Simulation summary

[PET-OMat-S (machine-learned potential)] Pd4GeSi3 (space group Pm): formation enthalpy = -0.50 eV per atom
[PET-OMAD-S (machine-learned potential)] NaLiC2 (space group C2, no. 5): formation enthalpy = 0.21 eV per atom
[PBE+U] BiNiO2F2 (space group C2/c, no. 15): formation enthalpy = -1.78 eV per atom
[r²SCAN] Ni2GeSi (space group Pmc2_1, no. 26) (remark: doubtful: it includes the strain energy of another functional's geometry): formation enthalpy = -0.36 eV per atom
[revPBE+D3(BJ)] potassium cadmium trichloride (KCdCl3) (space group Pm-3m, no. 221) (remark: doubtful: it includes the strain energy of another functional's geometry): formation enthalpy = -1.57 eV per atom; vs expt.: KCdCl3 (Pnma): formation enthalpy -844.7 kJ/mol, or -1.751 eV/atom (298 K, quoted from Glushko's handbook)
[GGA-PBE] WC-type niobium nitride: formation enthalpy = -1.17 eV per atom; vs expt.: NbN (phase not stated): formation enthalpy -237.7 kJ/mol (298 K)
[r²SCAN] Na2ZnGe (space group Cmcm, no. 63) (remark: doubtful: it includes the strain energy of another functional's geometry): formation enthalpy = -0.19 eV per atom
[GGA-PBE] SnSi7 (space group R3, no. 146): formation enthalpy = 0.20 eV per atom
[GGA-PBE] BaSrAl2As2 (space group Pm, no. 6) (remark: doubtful: it includes the strain energy of another functional's geometry): formation enthalpy = -0.61 eV per atom
[GGA-PBEsol] In4NPAs2 (space group R3m, no. 160): formation enthalpy = 0.01 eV per atom
[DFT-LDA] Ti3NbSi4 (space group Pmmm, no. 47): formation enthalpy = -0.58 eV per atom
[MACE-MPA-0 (machine-learned potential)] Ga4AsSb3 (space group Amm2, no. 38), ordered Amm2 structure with 42% unlike-atom pairs: formation enthalpy = -0.19 eV per atom